Computed values

Crystal & Space group & System & Functional & Remark & Result & measured \\
\hline
tetragonal RbPbI$_2$Br & P4/mmm, no. 123 & at 3 GPa & PET-OMat-S (machine-learned potential) & - & volume 43 Å³ per atom & - \\
purple plague (AuAl$_2$) & - & - & PET-OMat-S (machine-learned potential) & - & volume 18 Å³ per atom & volume = 18.00 Å³/atom (diffraction) \\
monoclinic Ge$_9$Sn$_2$Si & Cm, no. 8 & - & PBE+D3(BJ) & - & density of states within about 0.4 eV of the Fermi level 0.046 states/eV per atom & - \\
monoclinic In$_2$GaAl$_3$N$_6$ & Cm, no. 8 & ε$_{biax}$ = +0.75% in the (001) plane & PBE+D3 & doubtful & hole mass (harmonic mean over directions) 0.579 m_e & - \\
rhombohedral ordered ZnZr$_{0.5}$Ti$_{0.5}$O$_3$ & R3, no. 146 & - & SevenNet-0 (machine-learned potential) & - & elastic constant C44 36.54 GPa; Poisson's ratio (Hill average) 0.308; longitudinal speed of sound in a polycrystal 5.344 km/s; transverse speed of sound in a polycrystal 2.813 km/s; elastic Debye temperature 410.9 K & - \\
2H-tungsten diselenide & P6$_3$/mmc, no. 194 & uniaxial strain ε = -0.8% along [1-100] & MACE-MPA-0+D3(BJ) (machine-learned potential) & without LO-TO splitting & highest zone-center phonon frequency 299 cm⁻¹ & unstrained WSe2 (P63/mmc): highest zone-centre phonon = 310 cm⁻¹ (resonant Raman scattering) \\
Li2TiO3 & Immm & - & SevenNet-l3i5 (machine-learned potential) & - & energy relative to the C2/c order 24.61 meV/atom & - \\
rhombohedral GaBPSb & R3m, no. 160 & - & GGA-PBE & - & lattice constant a 3.806 Å; lattice constant c 18.82 Å; density 4.922 g/cm³; mean distance to the nearest neighbour 2.155 Å & - \\
BaPbZrHfO6 & Pmm2 & on the lattice of BaPbZrTiO6 & GGA-PBE & - & mean electron effective mass 0.58 electron masses & - \\
cubic Si (silicon) & Ia-3, no. 206 & at 3 GPa & GGA-PBE & - & lowest optical phonon at the zone centre (negative if imaginary) 152.0 cm⁻¹ & - \\
B2 nickel monoaluminide & - & uniaxial strain ε = -0.8% along [001] & GGA-PBE & - & volume 12 Å³ per atom & unstrained NiAl (Pm-3m): volume = 11.96 Å³/atom (diffraction) \\
monoclinic HfZrSi$_3$ & Cc, no. 9 & - & r²SCAN & - & volume 16 Å³ per atom & - \\
Sb2SSeTe & R3m & +0.75% biaxial strain in the (0001) plane & MACE-MPA-0+D3(BJ) (machine-learned potential) & - & volume 27 Å³ per atom & - \\
SnSi6C7 & R3m & - & MACE-MPA-0 (machine-learned potential) & - & volume 11 Å³ per atom & - \\
orthorhombic BaPbTi$_2$O$_6$ & Imm2, no. 44 & - & SevenNet-l3i5+D3(BJ) (machine-learned potential) & - & formation energy -2.8 eV per atom & - \\
tetragonal HfWSe$_5$ & I4mm, no. 107 & - & GGA-PBE & - & volume 41 Å³ per atom & - \\